Simulation summary

Crystal, Space group, Case, Theory, Remark, Result, experiment
rhombohedral Ca2TiRh3, R-3m, -, PET-OMat-S (machine-learned potential), -, bulk modulus 100 GPa, -
rhombohedral Re3VS4Te4, R3m, same cell size and shape as Re3SnS4Te4, r2SCAN meta-GGA, -, density of states within about 0.4 eV of the Fermi level 0.256 states/eV per atom, -
monoclinic Ni3In2Te2, C2/m, +1% (100) biaxial strain, r2SCAN meta-GGA, -, computed band gap 0.00 eV, -
monoclinic TaNbCN, Cm, -, SevenNet-l3i5 (machine-learned potential), -, volume 11.2 Å³ per atom, -
tetragonal Zr2MoAu, P4/mmm, -, AM05, -, density of states within about 0.2 eV of the Fermi level 0.772 states/eV per atom; mean Fermi velocity 4.045 10⁵ m/s, -
tetragonal ordered Cd0.4Zn0.6Se, I-4m2, +3.6% (001) biaxial strain, Stillinger-Weber (force field), -, volume 25.5 Å³ per atom, -
orthorhombic Ca2NiZn2, Immm, -, GGA-PBEsol, -, density of states within about 0.2 eV of the Fermi level 0.667 states/eV per atom, -
trigonal ordered CaAuAs0.5Sb0.5, P3m1, -, GGA-PBEsol, -, density of states within about 0.2 eV of the Fermi level 0.064 states/eV per atom, -
tetragonal Li2MnCl4, I-4, -, SCAN, doubtful, hole mass (harmonic mean over directions) 3.546 m_e, -
tetragonal Zr4Pd4In2BiSb, I-4, -, r2SCAN meta-GGA, -, computed smallest direct gap 0.536 eV, -
rhombohedral Hf2Nb2WC5, R3m, at 1.5 GPa, r2SCAN meta-GGA, -, computed band gap 0.00 eV, -
monoclinic Ga6PAs5, Cm, -3% (010) biaxial strain, HSE06@PBE, -, computed band gap 1.42 eV, -
tetragonal Sr2TaPt4Si3, P-4m2, -, PET-OMat-S (machine-learned potential), -, shear modulus (Hill average) 32.96 GPa; Young's modulus (Hill average) 90.49 GPa; elastic constant C11 157.7 GPa; elastic constant C12 74.05 GPa; elastic constant C13 115.9 GPa; elastic constant C33 162.8 GPa, -
monoclinic NbSTe, Cm, -, r2SCAN+rVV10, -, volume 23.8 Å³ per atom, -
triclinic GaBrF, P-1, -, PET-OMat-S+D3(BJ) (machine-learned potential), -, volume 21.9 Å³ per atom, -
M-carbon (C), C2/m, -, GGA-PBEsol, without LO-TO splitting, highest zone-center phonon 1391 cm⁻¹, "C (diamond, Fd-3m): highest zone-centre phonon = 1332 cm⁻¹ (single crystal, T2g, Raman)"
tetragonal Zr2PtNi3In2, P-4m2, -, LAK, -, computed band gap 0.00 eV, -
monoclinic CoSCl, C2/m, same cell size and shape as VSCl, rev-vdW-DF2, -, computed smallest direct gap 0.793 eV, -
trigonal WSn3S2Se6, P3m1, -, rev-vdW-DF2, -, formation energy -0.31 eV per atom, -
trigonal Ga2B2As3Sb, P3m1, -, HSE06 hybrid DFT, -, density of states within about 0.2 eV of the Fermi level 0.136 states/eV per atom; shear modulus (Hill average) 46.58 GPa; Young's modulus (Hill average) 117.8 GPa; elastic constant C11 129.8 GPa; elastic constant C12 56.85 GPa; elastic constant C13 40.44 GPa, -
orthorhombic WIrO4, Cmmm, -1% (100) biaxial strain, LAK, -, computed band gap 0.00 eV, -
triclinic C3H5N9, P-1, at 3 GPa, r2SCAN+D3(BJ), doubtful, hole mass (harmonic mean over directions) 4.421 m_e, -
Mn2HfMoO8, Cmmm, -, HSE12s, -, magnetic moment 0.67 μB per atom, -
triclinic C7H5Br2NO2, P-1, -1.5% uniaxial deformation along [001], rVV10, -, volume 11.9 Å³ per atom, "unstrained C7H5Br2NO2 (P-1): volume = 12.35 Å³/atom (293 K, diffraction)"